Within GFN1-xTB (tight binding), Bi3Se4 (R-3m) ([0001] axis strained uniaxially by +2%) (remark: doubtful: it relaxed to a cell whose proportions differ from the given one's by over 8%) is found to have a volume of 26 Å³ per atom. In the lab, unstrained Bi3Se4 (R-3m) shows a volume of 29.67 Å³/atom (diffraction).
Within r²SCAN+D4, γ-magnesium hydride ([010] axis strained uniaxially by +1.6%) is found to have a volume of 10 Å³ per atom. Experiment gives unstrained MgH2 (P42/mnm) a volume of 10.27 Å³/atom (diffraction).
Within MS1, IrCoAl2 (P4/mmm) is found to have a volume of 12 Å³ per atom.
Within hybrid DFT (HSE06), stishovite (silica) (P4_2/mnm) is found to have a volume of 8 Å³ per atom. As measured, it has a volume of 7.77 Å³/atom (diffraction).
Within DFT (PBEsol), Cu3AsSSe3 (Cm) is found to have a volume of 20 Å³ per atom.
Within OFR2, TiCr5Al2 (P-4m2) is found to have a volume of 12 Å³ per atom.
Within MACE-MPA-0 (machine-learned potential), Ba2Ag4In3Ga (P-4m2) ([110] axis strained uniaxially by -0.5%) is found to have a volume of 27 Å³ per atom.
Within MACE-MPA-0 (machine-learned potential), MgHg4S4Te (I-4m2) is found to have a volume of 28 Å³ per atom.
Within DFT (PBEsol), W2Ru5Ni (Amm2) (+2% equibiaxial strain in (001)) is found to have a volume of 14 Å³ per atom.
Within rVV10, C2H6Zn (P2_1/c) (under an applied pressure of 0.5 GPa) is found to have a volume of 9 Å³ per atom. In the lab, C2H6Zn (P21/c) at ambient pressure shows a volume of 10.61 Å³/atom (150 K, diffraction).
Within Stillinger-Weber (force field), HgZn5S5Se (P3m1) (-1.6% uniaxial strain along [0001]) is found to have a volume of 21 Å³ per atom.
palmierite-type Ba3Nb2O8 (under an applied pressure of 3 GPa) was studied in hybrid DFT (HSE06), where its volume equals 17 Å³ per atom. In experiments on Ba3Nb2O8 (R-3m) at ambient pressure, the volume is 17.29 Å³/atom (diffraction).
Cs2TaOBr5 (I4mm) was studied in PET-MAD-S 1.6 (machine-learned potential), where its volume equals 34 Å³ per atom.
NaAgBaMnV2O8 (P3m1) was studied in DFT (PBEsol), where its volume equals 14 Å³ per atom.
Within PET-MAD-S 1.6 (machine-learned potential), BaSr2RuSb2O6 (P3m1) (+3% equibiaxial strain in (0001)) is found to have a volume of 17 Å³ per atom.
Within PET-MAD-S 1.6 (machine-learned potential), ZnSnGePAs (P1) is found to have a volume of 22 Å³ per atom.
TaIrGe (P4/nmm) was studied in PET-MAD-S 1.6 (machine-learned potential), where its volume equals 19 Å³ per atom.
Within DFT (PBEsol), CdPb2ZnO4 (Imm2) is found to have a volume of 19 Å³ per atom.
Sn2Sb2Te3S2 (Cm) (-1.5% biaxial strain in the (100) plane) was studied in DFT (r2SCAN), where its volume equals 31 Å³ per atom.
Y3Ni2MnAl3 (P-62m) was studied in MACE-MPA-0 (machine-learned potential), where its volume equals 19 Å³ per atom.
SrRh4P3 (P4/mmm) was studied in BLYP, where its volume equals 18 Å³ per atom.
CdSiAsN (I212121) was studied in DFT (PBEsol), where its volume equals 17 Å³ per atom.
Within PET-OMAD-S+D3(BJ) (machine-learned potential), In2GaAl2BAs6 (P1) (P1 ordering, 60% unlike pairs) is found to have a volume of 22 Å³ per atom.
W2MoSiC4 (P3m1) (P3m1 ordering, 20% unlike pairs) was studied in DFT (r2SCAN), where its volume equals 12 Å³ per atom.
BaAg2Al (Cmcm) was studied in DFT (PBEsol), where its volume equals 25 Å³ per atom.
Ni5In2 (Cccm) was studied in r²SCAN+rVV10, where its volume equals 13 Å³ per atom.
AlAg3 (Pm-3m) was studied in r²SCAN+rVV10, where its volume equals 16 Å³ per atom.
Within HSE06+D3(BJ), TiMoS2Se2 (P3m1) (+3% uniaxial strain along [11-20]) is found to have a volume of 19 Å³ per atom.
Li2HgSnS2Se2 (Fmm2) was studied in DFT (PBEsol), where its volume equals 24 Å³ per atom.
Within DFT (PBEsol), ZrCo2Al (P4/mmm) (P4/mmm ordering, 33% unlike pairs) is found to have a volume of 14 Å³ per atom.
Ga3N2P (R3) was studied in DFT (r2SCAN), where its volume equals 14 Å³ per atom.
Within DFT (PBEsol), Zr2HgSn (P4/mmm) is found to have a volume of 21 Å³ per atom.